Simulation summary

At the r2SCAN meta-GGA level, CdAl2Te4 (space group I-4) (pressurized to 4 GPa) shows a hole effective mass m_h* harmonically averaged over directions of 0.283 m_e.
At the WC level, RuFeSe4 (space group P2/m) shows a lowest zone-centre optic mode frequency (negative when imaginary) of 133.2 cm⁻¹.
According to HSE06@PBE, Mg2SnZrS2O4 (space group I4/m) has a theoretical electronic band gap of 3.38 eV.
At the DFT (PBEsol) level, Co2PtPd (space group Cmmm) shows a theoretical electronic band gap of 0.00 eV.
At the DFT (PBE) level, CTiO4 (space group F-43m) shows a formation energy from the elements of -1.95 eV atom⁻¹.
At the DFT-LDA level, GeSi2O6 (space group C2) (+1.5% equibiaxial strain in (100), other strain components zero) (remark: doubtful) shows a hole effective mass m_h* harmonically averaged over directions of 3.687 m_e.
According to r2SCAN meta-GGA, TiTaNbSi6 (space group P2) has an avg. NN distance at the Nb site (10 neighbors) of 2.693 Å.
According to PET-OMat-S (machine-learned potential), LiCu2 (space group P-3m1) has a C44 of 21.22 GPa, a VRH Poisson's ratio of 0.350, a speed of sound (longitudinal, polycrystalline) of 4.486 km/s, an isotropic aggregate V_S of 2.155 km/s and a Θ_D (elastic) of 313.4 K.
According to DFT (PBEsol), SbScS3 (space group R3c) (pressurized to 0.5 GPa) has a volume per atom of 22.7 A^3/atom.
At the DFT (PBEsol) level, ordered Ba0.5Sr0.5RuO3 (space group Amm2) (+2.4% equibiaxial strain in (001), other strain components zero) shows a theoretical electronic band gap of 0.00 eV.
According to r2SCAN meta-GGA, SrZn2N2 (space group P-3m1) has a theoretical electronic band gap of 0.93 eV. When SrZn2N2 (P-3m1) is measured, the band gap is 1.6 eV (powder).
According to DFT (PBE), YNbO4 (space group I-4m2) (+2% uniaxial strain parallel to [110]) (remark: doubtful) has a hole effective mass m_h* harmonically averaged over directions of 2.790 m_e.
According to rev-vdW-DF2, HfZrN2 (space group P4/mmm) (-2% uniaxial strain along [100]) (remark: without LO-TO splitting) has a top zone-centre optical mode of 543 cm⁻¹.
According to MACE-MPA-0 (machine-learned potential), zinc-blende Si0.5Ge0.5 has an energy relative to the Pm phase of 18.53 meV atom⁻¹.
According to TPSS, InScO3 (space group R32) has a theoretical electronic band gap of 2.83 eV.
According to EDIP (force field), 21R-SiC (+1.5% uniaxial strain parallel to [0001]) has a volume per atom of 10.5 A^3/atom. When unstrained SiC (P3m1) is measured, the volume is 10.34 Å³/atom (diffraction).